Simulation summary

1. ScTlS₂ (P6₃/mmc), (101̄0) plane strained biaxially by -1%: hybrid DFT (HSE06) theoretical band gap 1.44 eV [experiment: unstrained ScTlS2 (P63/mmc): band gap 1.51 eV (optical)]
2. TaSiC₂ (P4̄m2): DFT (r2SCAN) volume 12.3 Å³/atom
3. Co₂VP₂O₉ (I4cm): PBE+U formation energy -2.31 eV/atom
4. w-BN, (101̄0) plane strained biaxially by -1%: DFT-PBE (remark: without LO-TO splitting) highest zone-center phonon 1124 cm-1 [experiment: unstrained BN (hexagonal, AA' stacking, P63/mmc): highest zone-centre phonon 1367 cm⁻¹ (infrared spectroscopy)]
5. Os₂FeSn (Fm3̄m): DFT-PBEsol lattice constant a 6.184 Å, density 15.59 g/cm³, mean distance to the nearest neighbour 2.678 Å
6. InGaAlN3 (Cm), Cm order with 57% unlike pairs: DFT (LDA) (remark: doubtful: it includes the strain energy of another functional's geometry) energy relative to the Cm order with 71% unlike pairs 1.717 meV/atom
7. TiN (Fm3̄m), cell parameters taken from HfN: DFT-PBE elastic constant C44 134.4 GPa, Poisson's ratio (Hill average) 0.158, longitudinal speed of sound in a polycrystal 7.476 km/s, transverse speed of sound in a polycrystal 4.764 km/s, elastic Debye temperature 690.4 K [experiment: unstrained TiN (Fm-3m): Poisson's ratio 0.25, longitudinal speed of sound 9.4 km/s (Brillouin scattering), transverse speed of sound 5.72 km/s (Brillouin scattering); unstrained TiN (cubic, Fm-3m): C44 163 GPa; unstrained TiN (rock-salt (B1), Fm-3m): Debye temperature 636 K]
8. LaBiScAlO₆ (P4/n): MACE-MPA-0 (machine-learned potential) formation energy -2.92 eV/atom
9. L12 PdCu3 (Pm-3m), on the lattice of AuCu3: MS2 (remark: doubtful) mean Fermi velocity 6.032 10⁵ m/s
10. orthorhombic perovskite BaTiO₃, ε_[010] = +2%, uniaxial: DFT-PBEsol theoretical band gap 2.21 eV [experiment: unstrained BaTiO3 (perovskite, P4mm): band gap 3.3 eV (approximate)]
11. TiNiGe (P4/nmm): DFT-PBE density of states within about 0.2 eV of the Fermi level 0.497 states/eV per atom
12. ordered InTe₀.₂₅Se₀.₅S₀.₂₅ (P3m1): PBE+D3(BJ) shear modulus (Hill average) 13.62 GPa, Young's modulus (Hill average) 34.85 GPa, elastic constant C11 59.69 GPa, elastic constant C12 19.16 GPa, elastic constant C13 12.67 GPa